Calculated properties

Q: What does revPBE give for monoclinic La1 Lu1 O7 Si2 [C2, No. 5] (remark: doubtful)?
A: The directionally averaged hole effective mass (harmonic mean) is 1.983 m_e.

Q: What does PET-OMat-S (machine-learned potential) give for orthorhombic ordered Cd₀.₈Hg₀.₂S [Imm2, No. 44]?
A: The E_form is -0.54 eV/atom.

Q: What does GGA-PBEsol give for monoclinic Ca1 Cl5 Ti1 [C2/c, No. 15] (+0.75% strain applied along the [001] axis)?
A: The volume per atom is 25.7 Å^3/atom.

Task: estimate the PBE+D3(BJ) result for trigonal ordered In₀.₂₅Al₀.₇₅N [P3m1, No. 156] (at 15 GPa).
Answer: ε∞ (isotropic average) 5.074 and directionally averaged long-wavelength refractive index 2.252

Q: What does GGA-PBEsol give for trigonal Au6 Cs4 S5 [P31m, No. 157] (at 1 GPa)?
A: The calculated band gap Eg is 2.13 eV.

Q: What does LDA give for trigonal titanium(IV) sulfide (TiS₂) [P3̄m1, No. 164]?
A: The volume per atom is 17.3 Å^3/atom.
Experimentally, TiS2 (P-3m1) has a volume of 19.14 Å³/atom (diffraction).

Q: What does PBEsol+D3(BJ) give for ε-Ag₃Sn [Pmmn, No. 59]?
A: The density of electronic states g(E) within roughly 0.2 eV on either side of the Fermi level is 0.290 states/eV per atom.

Q: What does GGA-PBE give for TiMoCoPt [F-43m] (remark: not the ground state)?
A: The magnetic moment per atom is 0.18 μ_B/atom.

Q: What does LDA give for hexagonal ordered Mo₀.₅W₀.₅S₂ [P6̄m2, No. 187] ((0001)-plane biaxial strain: +1%) (remark: without LO-TO splitting)?
A: The maximum zone-center phonon frequency (no LO-TO splitting) is 468 1/cm.

Task: estimate the GGA-PBE result for trigonal ordered Ta₀.₂₅Nb₀.₇₅SSe [P3m1, No. 156] (remark: doubtful).
Answer: density of electronic states g(E) within roughly 0.4 eV on either side of the Fermi level 0.687 states/eV per atom

Task: estimate the GGA-PBEsol result for germanium (Ge).
Answer: volume per atom 23.0 Å^3/atom
In experiments on it, the volume is 22.64 Å³/atom (298 K, diffraction).

Q: What does GW (G0W0@PBE) give for rutile hafnium dioxide [P4₂/mnm, No. 136]?
A: The calculated Eg^dir is 5.525 eV.
Measurements on HfO2 (monoclinic, P21/c) find a smallest direct gap of 5.61 eV (powder, 300 K, diffuse reflectance).

Task: estimate the GGA-PBE result for Ba2TiSnO6 [Fm-3m] (+2.25% biaxial strain in the (110) plane, other dimensions held).
Answer: total energy per atom referenced to zero strain 14.09 meV per atom and average in-plane stress (tensile positive) 7.191 GPa

Q: What does PBE+D3(BJ) give for tetragonal O4 Sn3 Zn1 [I4mm, No. 107]?
A: The electron effective mass is 0.33 m_e.

Q: What does r²SCAN+D4 give for a free-standing 2D crystal of As1 Cl1 Lu1 Tl1?
A: The average in-plane Young's modulus Y2D is 55.54 N/m.

Task: estimate the GGA-PBE result for orthorhombic C1 N1 Ru1 W1 [Pmm2, No. 25] (constrained to the TaWCN lattice).
Answer: density of electronic states g(E) within roughly 0.2 eV on either side of the Fermi level 0.844 states/eV per atom and ⟨vF⟩ 2.863 10⁵ m/s

Q: What does r²SCAN+D3(BJ) give for Mo4SSe7 [Pm] (-1.5% biaxial strain in the (001) plane)?
A: The directionally averaged hole effective mass (harmonic mean) is 1.010 m_e, the total energy per atom referenced to zero strain is 7.233 meV per atom and the average in-plane stress (tensile positive) is -3.732 GPa.

Task: estimate the SevenNet-l3i5 (machine-learned potential) result for rhombohedral Fe1 Li2 Ni3 O8 [R3̄m, No. 166] ((0001)-plane biaxial strain: +1.5%).
Answer: volume per atom 10.1 Å^3/atom

Task: estimate the MACE-MPA-0 (machine-learned potential) result for tetragonal Nb1 O8 Ti3 [P4̄m2, No. 115].
Answer: volume per atom 10.5 Å^3/atom

Q: What does EAM (force field) give for hcp Co [P63/mmc]?
A: The polycrystalline shear modulus in the Voigt-Reuss-Hill approximation is 66.66 GPa, the VRH Young's modulus is 178.9 GPa, the second-order elastic constant C11 is 264.8 GPa, the second-order elastic constant C12 is 158.8 GPa, the second-order elastic constant C13 is 124.0 GPa and the second-order elastic constant C33 is 362.2 GPa.
When it is measured, the shear modulus is 76 GPa (ε, hexagonal), the Young's modulus is 206.84 GPa (in tension), the C11 is 307 GPa (hcp, 298 K), the C12 is 165 GPa (single crystal, 300 K), the C13 is 103 GPa (hcp) and the C33 is 358.1 GPa (single crystal, 300 K).

Q: What does LDA give for Ga2PSb [R-3m] (on the lattice of In2PSb)?
A: The lowest optical-branch frequency at the BZ center (negative for an imaginary mode) is -31.43 1/cm.

Task: estimate the GFN1-xTB (tight binding) result for Ge5Si11 [Pm] (-1% biaxial strain in the (001) plane).
Answer: volume per atom 22.3 Å^3/atom

Task: estimate the GGA-PBE result for tetragonal ordered Rh₃Ge₀.₅Si₀.₅ [P4/mmm, No. 123].
Answer: volume per atom 13.9 Å^3/atom

Task: estimate the GGA-PBE result for monoclinic Cr1 P4 W1 [Cm, No. 8].
Answer: E_form -0.39 eV/atom

Task: estimate the GGA-PBEsol result for trigonal Al3 As1 P2 [P3m1, No. 156] (constrained to the Ga₃P₂As lattice).
Answer: lowest optical-branch frequency at the BZ center (negative for an imaginary mode) 73.01 1/cm and ε∞ (isotropic average) 8.669

Q: What does PBE+D3(BJ) give for trigonal Bi1 S2 Se2 Ta1 [P3m1, No. 156]?
A: The density of electronic states g(E) within roughly 0.2 eV on either side of the Fermi level is 0.706 states/eV per atom, the polycrystalline shear modulus in the Voigt-Reuss-Hill approximation is 17.00 GPa, the VRH Young's modulus is 44.65 GPa, the second-order elastic constant C11 is 111.2 GPa, the second-order elastic constant C12 is 44.42 GPa and the second-order elastic constant C13 is 12.38 GPa.

Q: What does GGA-PBE give for a free-standing 2D crystal of Bi1 La1 O1 S2 (biaxial in-plane strain ε = +3%)?
A: The electron affinity (EA) is 4.45 eV.

Task: estimate the GGA-PBE result for tetragonal Bi2 O1 Si2 [I4/mmm, No. 139] (at 1 GPa).
Answer: volume strain εV -2.510 %

Task: estimate the GFN1-xTB (tight binding) result for orthorhombic Mo3 Re1 S8 [Imm2, No. 44].
Answer: density of electronic states g(E) within roughly 0.4 eV on either side of the Fermi level 0.240 states/eV per atom

Q: What does r²SCAN give for SrCaC2O6 [Pmc21] (+0.75% biaxial strain in the (001) plane)?
A: The volume per atom is 12.5 Å^3/atom.
In experiments on unstrained SrCaC2O6 (Pmc21), the volume is 12.24 Å³/atom (diffraction).

Task: estimate the GGA-PBEsol result for rhombohedral ordered Ga₀.₅Al₁.₅O₃ [R3, No. 146].
Answer: volumetric mass density 4.631 g/cm^3, mean nearest-neighbour distance 1.873 Å, lattice parameter along the a axis 4.832 Å, c-axis lattice parameter 13.12 Å and average distance from the Ga site to its 6 nearest neighbors 2.002 Å

Q: What does GGA-PBEsol give for cubic Ir1 Zn1 [Pm3̄m, No. 221]?
A: The volume per atom is 13.4 Å^3/atom.